[SevenNet-l3i5 (machine-learned potential)] Ag8S3O [F-43m]: ΔEf = 0.0 eV atom⁻¹
[PBEsol] ordered Sn0.2Ge0.8Se0.4Te0.6 [Cm], (010) surface, 8.2 Å thick: electron affinity χ = 4.1 eV
[GLLB-SC] MoSeTe [P-3m1], sheet, layer number N = 1: effective mass of electrons = 0.61 m_0
[rev-vdW-DF2] HfSSe [Cm]: calculated minimum direct band gap = 0.530 eV
[PBEsol] A-type Y2O3 [P-3m1], (0001) surface, 11.8 Å film: surface energy per unit area = 0.9 J m⁻² [lab value: Y2O3 (cubic, Ia-3): mean surface energy 1.66 J/m² (surface enthalpy)]
[r2SCAN] GeSi2C2Sn [Imm2]: ΔEf = 0.2 eV atom⁻¹
[PBEsol] Bi2FeAlO6 [R3], Ru-on-Fe substitution, 1 out of 4 (remark: not the ground state): ΔE_sub = 1.4 eV
[GFN1-xTB (tight binding)] Si6C5Ge [P1], B-on-C substitution (site 3 of 5), 1 out of 10: D(E) averaged from about 0.4 eV below to about 0.4 eV above EF = 0.074 states/eV per atom
[PBE] ordered Ge0.125Sn0.875 [P-43m], neutral vacancy on the Sn sublattice (next to 1 Ge and 3 Sn), 32-site supercell: average outward breathing displacement of the defect's nearest neighbours = -0.549 Å, max. displacement of host atoms = 0.600 Å
[PBE] Mg2ZnO3 [I4/mmm], N-on-O substitution (next to 2 Mg and 4 Zn), +0.75% equibiaxial strain parallel to (001), N doping level 6.67%: largest local spin magnetic moment μ_spin = 0.143 μ_B
[r2SCAN] Na3SbSe2S2 [Fmm2]: atomic volume = 25 Å3/atom
[PBEsol] GaAl2As2Sb [P3m1], (11-20) surface, 4.1 Å thick: electron affinity χ = 3.8 eV
[PBE] monoclinic Ga2O3, (100) surface, 11.9 Å thick: electron affinity χ = 5.0 eV [lab value: electron affinity 4 eV (single crystal, (100) face, photoemission spectroscopy)]
[PET-OMAD-S (machine-learned potential)] Sn4Ge2Se3Te3 [P3m1], neutral vacancy on the Te sublattice (site 3 of 3), 36-site supercell, all Δμ = 0 relative to the elemental phases: formation enthalpy = 1.7 eV
[PBEsol] Fe [Fm-3m], (111) surface, 15.7 Å film (remark: doubtful): D(E) averaged from about 0.2 eV below to about 0.2 eV above EF = 1.823 states/eV per atom
[PBEsol] PdNiSi2 [P21/m], (010) surface, 5.1 Å thick: work function Φ = 4.6 eV
[PBE] ordered In0.5Al0.5P, (11-20) film, parent-cubic {110} orientation, with a thickness of about 8 Å: unit cell dimension a = 7.010 Å, b lattice parameter = 7.019 Å, avg. NN distance rNN = 2.404 Å, thickness excluding van der Waals radii = 6.822 Å
[PW91] Mo4Al2CN [P-3m1], Zn-on-Al substitution, dopant: Zn, 25%: D(E) averaged from about 0.4 eV below to about 0.4 eV above EF = 0.706 states/eV per atom
[PBEsol] NaCl-type GdS, neutral interstitial S, 32-site supercell (remark: not the ground state): D(E) averaged from about 0.4 eV below to about 0.4 eV above EF = 0.782 states/eV per atom, spin polarization around the Fermi energy = -56.37 %, largest local spin magnetic moment μ_spin = 6.737 μ_B
[optB88-vdW] AgPtGa8 [C222]: D(E) averaged from about 0.4 eV below to about 0.4 eV above EF = 0.362 states/eV per atom
[PBE+D3(BJ)] AgAuO [Cmme], neutral Au antisite on the Ag site, 24-site supercell, all Δμ = 0 relative to the elemental phases (remark: doubtful: it includes the strain energy of another functional's geometry): formation enthalpy = 0.4 eV
[r2SCAN] TiGe2O6 [C2]: atomic volume = 15 Å3/atom
[mBJ] HfSnGeSi3N8 [Pm]: effective mass of electrons = 0.44 m_0
[PBE] Sr3Hg2 [P4/mbm]: ΔEf = -0.5 eV atom⁻¹